First-principles data

PBEsol predicts that ZrHf2SiO8 (I-4, no. 82) has a formation energy of -3.35 eV per atom.
PET-OMAD-S (machine-learned potential) predicts that LiKTe (P6_3/mmc, no. 194) has a polycrystalline shear modulus in the Voigt-Reuss-Hill approximation of 12.89 GPa, a Young's modulus (Voigt–Reuss–Hill average) of 30.76 GPa, an elastic constant C11 of 42.40 GPa, an elastic constant C12 of 10.03 GPa, an elastic constant C13 of 9.48 GPa and an elastic constant C33 of 18.75 GPa.
HSE06+D3(BJ) gives PtZrHfS6 (P3m1, no. 156) (+2.25% equibiaxial strain in (0001)) a calculated smallest direct gap of 1.675 eV, a strain-induced change in total energy of 12.53 meV per atom and an average in-plane normal stress (+ tensile, − compressive) of 4.339 GPa.
optB88-vdW predicts that ZnSc2La (P4/mmm, no. 123) (remark: doubtful: it includes the strain energy of another functional's geometry) has a formation energy of -0.14 eV per atom.
HISS predicts that NiCo2Si3P6 (C2, no. 5) (under 8 GPa pressure) has a volume of 15.1 Å³/atom.
HSE06 gives CuIn2O4 (P4/ncc, no. 130) (at the lattice parameters of Bi2CuO4) a net spin moment of 0.14 μB/atom.
PBEsol predicts that MAX-phase GaV2C (+3% (0001) biaxial strain, out-of-plane dimension fixed) (remark: without LO-TO splitting) has a highest optical phonon frequency at Γ of 680 1/cm.
Experimentally, unstrained ZnSnP2 (chalcopyrite, I-42d) has a band gap of 1.45 eV. HSE06 predicts that zinc tin phosphide (P-4m2, no. 115) (+2% equibiaxial strain in (001)) has a calculated energy gap of 1.19 eV.
HSE06 gives PbMgCs2Se4 (I-42m, no. 121) a calculated smallest direct gap of 2.120 eV.
OFR2 predicts that AlPd2Y (P6_3/mmc, no. 194) has a mean density of states in a window of roughly ±0.2 eV centred on EF of 0.568 states/eV per atom.
HISS gives ZnCu2Sr2O2Se2 (I4/mmm, no. 139) a volume of 16.8 Å³/atom.
PET-OMat-S (machine-learned potential) gives europium dicarbide (I4/mmm, no. 139) (+1% equibiaxial strain in (001)) a lowest zone-center optical phonon frequency (negative if imaginary) of 221.0 1/cm.
r2SCAN predicts that Ga2IrSc (Cmcm, no. 63) ([010] axis strained by +3%, remaining dimensions unchanged) has a mean NN distance of 2.621 Å, a minimum distance from Ga to its nearest neighbors of 2.550 Å and a longest Ga bond length in the first coordination shell of 3.273 Å.
r2SCAN gives Mo3As (Pm-3n) a formation energy of -0.02 eV per atom.
LDA predicts that Ta3Ni (Pm-3n) has a volume of 15.7 Å³/atom.
r2SCAN gives CdCaGe (P4/nmm, no. 129) (at the lattice parameters of CaMgGe) (remark: without LO-TO splitting) a highest optical phonon frequency at Γ of 190 1/cm.
PET-OMat-S+D3(BJ) (machine-learned potential) gives tellurium trioxide (Pnnm, no. 58) (remark: without LO-TO splitting) a highest optical phonon frequency at Γ of 775 1/cm.
HSE06 predicts that V3SnC2Ge2 (Pmm2, no. 25) (remark: doubtful: the cell isn't fully relaxed) has a net spin moment of 0.57 μB/atom.
r2SCAN+SOC predicts that NbGeAs (I4mm, no. 107) has a mean density of states in a window of roughly ±0.2 eV centred on EF of 0.431 states/eV per atom and an average vF of 6.245 10⁵ m/s.
LDA predicts that ZnMg3S2Se2 (C2, no. 5) has a volume of 23.1 Å³/atom.
HSE06 predicts that Cd3Se2Te (P3m1, no. 156) has a calculated smallest direct gap of 0.975 eV.
PET-OMAD-S (machine-learned potential) gives chalcopyrite magnesium silicon phosphide (at the lattice parameters of CdSiP2) (remark: without LO-TO splitting) a highest optical phonon frequency at Γ of 466 1/cm.
r2SCAN gives NbPd5Zn (P4/mmm) a cell length a of 3.981 Å, a unit-cell parameter c of 6.911 Å, a crystallographic density Dx of 10.47 g/cm3 and a mean NN distance of 2.594 Å.
PBEsol gives Au2Sc3Mg3 (P-62m, no. 189) a bulk modulus K of 73 GPa.
LDA predicts that ordered TiSi0.5Sn0.5 (I-4m2, no. 119) (at the lattice parameters of Ti2AlSn) has a mean density of states in a window of roughly ±0.2 eV centred on EF of 0.801 states/eV per atom and an average vF of 3.073 10⁵ m/s.
PET-OMat-S+D3(BJ) (machine-learned potential) gives RuTiLiSb (F-43m, no. 216) a bulk modulus K of 151 GPa.
PBEsol+U+D3(BJ)+SOC gives Zn3MgSe2Te2 (P3m1, no. 156) (under 8 GPa pressure) (remark: without LO-TO splitting) a highest optical phonon frequency at Γ of 377 1/cm.
HSE06 predicts that fluorite-type magnesium hydride has a mean density of states in a window of roughly ±0.2 eV centred on EF of 0.044 states/eV per atom.
In experiments on SnNi3 (Pm-3m), the volume is 13.03 Å³/atom (diffraction). WC predicts that Cu3Au-type SnNi3 has a volume of 12.5 Å³/atom.
optB88-vdW gives Zn2Pb3Te5 (R3m, no. 160) a mh* (harmonic average over directions) of 0.504 mₑ.
HSE06 predicts that Sn2Hf (I4/mcm, no. 140) has a mean density of states in a window of roughly ±0.4 eV centred on EF of 0.409 states/eV per atom.
PBEsol gives YSH (P6_3/mmc, no. 194) (at the lattice parameters of CeSH) (remark: without LO-TO splitting) a highest optical phonon frequency at Γ of 1032 1/cm.